At the DFT-LDA level, Hf4P (Pm-3m, #221) shows a N(E) within ~0.2 eV of E_F of 1.067 states/eV per atom.
At the GGA-PBEsol level, NaBaAgHfSe4 (I-4) shows an average volume per atom of 28.1 Å³/atom.
According to r2SCAN meta-GGA, FeB-type zirconium monosilicide has an average volume per atom of 17.7 Å³/atom. In the lab, ZrSi (Pnma) shows a volume of 17.41 Å³/atom (diffraction).
At the GGA-PBEsol level, YCsTe2 (R3m, #160) shows a min. optical phonon freq. at Γ (imag. as negative) of 52.57 cm^-1, an average electronic part of the relative permittivity of 6.859, an orientation-averaged phonon thermal conductivity at 300 K of 1.726 W/mK, a κ_L perpendicular to c at 300 K of 1.937 W/mK, a lattice thermal conductivity parallel to c (300 K) of 1.305 W/mK and a κ_l,avg (300 K, no isotope scattering) of 1.732 W/mK.
According to sX-LDA, ordered Ge0.75Si0.25 (R3m, #160) has a calculated band gap E_g of 0.61 eV.
According to HSE06 hybrid DFT, TiFeCoAl (F-43m) has a calculated lowest direct band-gap energy E_dir of 1.423 eV.
According to mBEEF, InIr3V2 (P4/mmm, #123) has a N(E) within ~0.4 eV of E_F of 0.833 states/eV per atom.
According to GGA-PBEsol, NbZr5C2N4 (P-6m2, #187) (remark: without LO-TO splitting) has a top zone-centre optical mode of 687 cm^-1.
According to GGA-PBEsol, In2Au4La (I4/mmm, #139) (remark: without LO-TO splitting) has a top zone-centre optical mode of 214 cm^-1.
According to DFT-LDA, Na2Cs2OIBr (I4mm, #107) has an average volume per atom of 30.1 Å³/atom.
At the r²SCAN0 level, SnZnAgCuS4 (I-4, #82) shows a calculated lowest direct band-gap energy E_dir of 2.180 eV. In experiments on SnZnAgCuS4 (I-4), the band gap is 1.57 eV (film, reflectance).
According to r2SCAN meta-GGA, Pb2SnSe2Te (P-3m1) has an average volume per atom of 30.4 Å³/atom.